Computed values

| compound | space group | system | method | remark | result | measured |
|---|---|---|---|---|---|---|
| YTlS2 | P63/mmc, No. 194 | - | DFT-PBEsol | - | static dielectric constant 22.2 | - |
| CsCl-type CoSi | Pm-3m | +3.6% biaxial strain in the (111) plane | DFT (LDA) | - | magnetic moment 0.25 μB per atom | - |
| nickel monosilicide (NiSi) | P4/mmm, No. 123 | - | DFT (r2SCAN) | - | density of states within about 0.4 eV of the Fermi level 0.294 states/eV per atom | - |
| VWO5 | Pmn21, No. 31 | -2.4% biaxial strain in the (001) plane | DFT (r2SCAN) | - | magnetic moment 0.13 μB per atom | - |
| Bi8Te9 | R-3m | +2.25% biaxial strain in the (0001) plane, other dimensions held | PBE+D3(BJ) | - | mean distance to the nearest neighbour 3.131 Å; shortest distance from Bi to its first shell of neighbours 3.085 Å; longest distance from Bi to its first shell of neighbours 3.289 Å | - |
| HfTi2Ni2Si3 | Pm, No. 6 | +2% biaxial strain in the (001) plane | DFT-PBEsol | - | density of states within about 0.2 eV of the Fermi level 1.017 states/eV per atom; energy relative to the unstrained cell 2.432 meV/atom; mean in-plane stress, positive in tension 1.496 GPa | - |
| Pt3Se4Te2 | P-3m1 | P-3m1 order with 33% unlike pairs | r2SCAN+rVV10 | doubtful | density of states within about 0.2 eV of the Fermi level 0.313 states/eV per atom | - |
| Au2ZnSiS4 | I-42m, No. 121 | at 4 GPa | DFT (r2SCAN) | - | hole mass (harmonic mean over directions) 0.362 m_e | - |
| WMoS4 | P-3m1, No. 164 | +1% biaxial strain in the (0001) plane, other dimensions held | GFN1-xTB (tight binding) | doubtful: it relaxed to a cell whose proportions differ from the given one's by over 8% | calculated band gap 0.52 eV | unstrained WMoS4 (alloy, P63/mmc): band gap = 1.4 eV (photoluminescence at ambient conditions) |
| Li2AgVO4 | P-6m2, No. 187 | - | DFT-PBEsol | - | density 4.106 g/cm³; mean distance to the nearest neighbour 1.907 Å; lattice constant a 3.428 Å; lattice constant c 9.407 Å; mean distance from the V site to its 5 nearest neighbours 1.893 Å | - |
| Lu4Ag2LiCuS8 | Cm, No. 8 | -1.5% biaxial strain in the (001) plane | PBEsol+D3(BJ) | - | hole mass (harmonic mean over directions) 0.483 m_e | - |
| LaCr2BO6 | R32, No. 155 | +2.25% shear strain between [1-100] and [0001] | hybrid DFT (HSE06) | - | calculated band gap 3.94 eV | - |
| MnNi2Au | Pmm2, No. 25 | - | DFT-PBE | - | calculated band gap 0.00 eV | - |
| tungsten (W) | - | - | PET-MAD-S 1.6 (machine-learned potential) | - | bulk modulus 234 GPa | bulk modulus = 323.2 GPa (bcc) |
| SbNb2PO10 | Pm, No. 6 | - | DFT-PBEsol | doubtful: it includes the strain energy of another functional's geometry | formation energy -1.94 eV per atom | - |
| Mg4SSeTe2 | P-42m | -1% biaxial strain in the (001) plane | SCAN | - | volume 28.4 Å³ per atom | - |
| Hf2TiS6 | C2/m, No. 12 | +2% biaxial strain in the (001) plane, other dimensions held | r2SCAN+D3(BJ) | - | mean distance to the nearest neighbour 2.490 Å; shortest distance from Hf to its first shell of neighbours 2.525 Å; longest distance from Hf to its first shell of neighbours 2.565 Å | - |
| Mo2S3Se | P-3m1, No. 164 | P-3m1 order with 5% unlike pairs | DFT (LDA) | - | formation energy -1.01 eV per atom | - |
| yttrium tantalate (YTaO4) | I-4m2, No. 119 | - | DFT-PBE | - | hole mass (harmonic mean over directions) 2.881 m_e | - |
| TaMo2CrN4 | P-6m2 | - | DFT-PBE | - | density of states within about 0.2 eV of the Fermi level 0.466 states/eV per atom | - |
| Zr2Ti2NbN5 | Immm, No. 71 | -1.5% biaxial strain in the (100) plane | DFT-PBEsol | - | density of states within about 0.2 eV of the Fermi level 0.406 states/eV per atom; energy relative to the unstrained cell 8.473 meV/atom; mean in-plane stress, positive in tension -8.426 GPa | - |
| SiGe5P8 | Cc | - | DFT (r2SCAN) | - | formation energy 0.12 eV per atom | - |
| Ruddlesden-Popper Sr2ZrO4 | I4/mmm | +2.4% biaxial strain in the (001) plane, other dimensions held | DFT-PBE | doubtful | electron effective mass 0.57 electron masses | - |
| tsumoite (bismuth monotelluride) | - | - | GFN1-xTB (tight binding) | - | shear modulus (Hill average) 27.05 GPa; Young's modulus (Hill average) 72.16 GPa; elastic constant C11 110.1 GPa; elastic constant C12 37.76 GPa; elastic constant C13 66.65 GPa; elastic constant C33 91.29 GPa | - |
| GeSiO4 | Cmmm | +1% biaxial strain in the (001) plane | GW (G0W0 from PBE) | - | calculated smallest direct gap 5.377 eV | - |
| K2Hf2O5 | Pnna, No. 52 | -2.25% biaxial strain in the (001) plane, other dimensions held | DFT-PBEsol | - | mean in-plane stress, positive in tension -6.886 GPa | - |
| HfCoNiSi2 | I-4m2, No. 119 | +2.4% shear strain between [001] and [110] | DFT-PBE | - | calculated band gap 0.00 eV | - |
| NbSiC2 | P63mc | - | DFT-PBE | - | volume 12.4 Å³ per atom | - |
| ScInN2 | Pmn21, No. 31 | +1.6% uniaxial strain along [001] | B3PW91 | - | calculated band gap 2.81 eV | - |
| Ga2AlAs3 | P3m1, No. 156 | - | GFN1-xTB (tight binding) | - | volume 23.2 Å³ per atom | - |
| sodium manganese trifluoride (NaMnF3) | Pm-3m, No. 221 | - | DFT-PBE | not the ground state | density 3.042 g/cm³; mean distance to the nearest neighbour 2.270 Å; lattice constant a 4.192 Å; mean distance from the Na site to its 12 nearest neighbours 2.964 Å | NaMnF3 (Pnma): density = 3.492 g/cm³ (X-ray density) |
| GeSi4C5 | Cm | at 4 GPa | DFT-PBE | - | longest distance from Si to its first shell of neighbours 1.899 Å; change in volume -1.848 % | - |